DFT results

Compound	Space group	Theory	Compression modulus [GPa]	observed
MgCd2ZnTe4	R3m	GGA-PBEsol	41	-
InFeF₆	#2	PBEsol0	17	-
Ca₃MgAs₂N₆	#1	GGA-PBEsol	113	-
RuCu2Al	F-43m	HSE12s	174	-
Co2ZrGe2	I4/mmm	PET-OMat-S (machine-learned potential)	157	-
cesium tetrachlorozincate	#139	GGA-PBEsol	19	-
BiSb₃S₄Te₂	#8	rVV10	36	-
AlBNSb	#25	GGA-PBEsol	101	-
In8P3As4Sb	Pm	GGA-PBEsol	57	-
Zn₄SeTe₃	#38	GGA-PBEsol	53	-
GaAl₂PAs₂	#119	PET-OMat-S (machine-learned potential)	69	-
cobalt orthovanadate	#2	CHGNet 0.3.0 (machine-learned potential)	47	Co3V2O8 (Cmce): bulk modulus 122 GPa (powder, high-pressure X-ray diffraction to 9.3 GPa)
Cd₄ZnSTe₄	#160	GGA-PBEsol	45	-
Mg₆Se₅O	#157	GGA-PBEsol	55	-
Si₅CGe₄	#160	SevenNet-l3i5 (machine-learned potential)	82	-
Zn₂GeSiSb₄	#82	GGA-PBEsol	55	-
GdNi₄Sn	#65	GGA-PBEsol	148	-
FePdCu2	P4mm	PET-OMat-S (machine-learned potential)	144	-
Zr₂Zn₂GaGe	#187	GGA-PBEsol	126	-
Ga₄In₂As₅Sb	#156	GGA-PBEsol	59	-
BaAu₂Ga	#166	GGA-PBEsol	59	-
Pd4Cu3	R3	EAM (force field)	161	-
Cd₂GeS₄	#121	MACE-MPA-0 (machine-learned potential)	30	-
FeNi7	Fm-3m	MACE-MPA-0 (machine-learned potential)	207	-